DFT results

Compound; Space group; System; Method; Remark; Maximum zone-center phonon frequency (no LO-TO splitting) [cm-1]; lab value
Pb₂Si₆CGe₇; P3m1; -; PET-OMat-S (machine-learned potential); without LO-TO splitting; 690; -
RuCoAl₂; P4/mmm; (001) plane strained biaxially by -0.8%; r2SCAN; without LO-TO splitting; 394; -
NaNbS3; R3c; -; PBE; without LO-TO splitting; 447; -
Nb2MoRu9; P4/mmm; -; PET-OMat-S (machine-learned potential); without LO-TO splitting; 198; -
2H-MoTe2; P63/mmc; +2% biaxial strain in the (0001) plane; LDA; without LO-TO splitting; 294; unstrained MoTe2 (P63/mmc): highest zone-centre phonon = 290 cm⁻¹ (micro-Raman)
Sc2InN3; Immm; +6.75% shear strain between [100] and [010]; PET-OMAD-S (machine-learned potential); without LO-TO splitting; 549; -
SeS₂; C2; (010) plane strained biaxially by +1%; PBE+D3(BJ); without LO-TO splitting; 432; -
HfSn₃O₈; Pmmm; (010) plane strained biaxially by +3%; PBEsol; without LO-TO splitting; 729; -